Co₃Al₂Ge in Cmmm / PET-OMat-S (machine-learned potential) / enthalpy of formation: -0.43 eV per atom
Rb2LuAgCl6 in Fm-3m / DFT-r2SCAN / volume per atom: 29.2 Å^3/atom
In2GaAl3As6 in P31m / DFT-r2SCAN / enthalpy of formation: -0.50 eV per atom
MgCdO₂ in Pmmn, using the MgZnO₂ cell parameters / r2SCANh / computed band gap: 3.07 eV
NbPt3 in P63/mmc / DFT-HSE06 / elastic constant C33: 448.4 GPa / elastic constant C44: 77.62 GPa / max. Γ phonon freq. (computed cell): 190.6 1/cm / νH: 0.324 / longitudinal wave velocity of the polycrystalline aggregate: 4.857 km s⁻¹ / aggregate shear-wave velocity VS: 2.477 km s⁻¹
Sc₃Co₆ZnIn₂ in C2/m / DFT-PBEsol / volume per atom: 13.8 Å^3/atom
BaLaCu2Sb2 in P-3m1 / DFT-r2SCAN (remark: doubtful) / ρ0λ along c: 2303 10⁻¹⁶ Ω m²
Ta₂AuAl in P4/mmm / DFT-PBEsol / min. optical phonon freq. at Γ (imag. as negative): 91.37 1/cm / c-axis electron-phonon resistivity at 300 K: 60.92 μΩ cm / electron-phonon coupling strength λ: 0.351 / electronic mean free path ℓ at 300 K: 7.481 nm
Na2HgS2 in I4/mmm, on the lattice of Na2HgSe2 / DFT-HSE06 / computed band gap: 2.49 eV
BeZn₂O₃ in Imm2 / DFT-PBEsol / enthalpy of formation: -1.87 eV per atom
In4BiSb2Se in I-42m / DFT-r2SCAN (remark: without LO-TO splitting) / maximum zone-center phonon frequency (no LO-TO splitting): 165 1/cm
Ti₅Pd in P4/mmm / r2SCAN-L / mean density of states in a window of roughly ±0.2 eV centred on EF: 1.236 states/eV per atom
MgZn₃Te₄ in Pm / DFT-r2SCAN / min. optical phonon freq. at Γ (imag. as negative): 41.02 1/cm / mean high-frequency relative permittivity: 6.924 / isotropically averaged refractive index n(λ → ∞): 2.631
Ga2AlPN2 in Imm2 / optB88-vdW (remark: doubtful: it includes the strain energy of another functional's geometry) / enthalpy of formation: -0.66 eV per atom
NbCo₄Al in F4̄3m, uniaxially strained by -1.5% along [001] / LAK / mean density of states in a window of roughly ±0.2 eV centred on EF: 1.133 states/eV per atom
α-trimagnesium diantimonide, uniaxially strained by +1.5% along [0001] / DFT-PBEsol / volume per atom: 26.0 Å^3/atom; vs experimental value: unstrained Mg3Sb2 (P-3m1): volume = 26.18 Å³/atom (diffraction)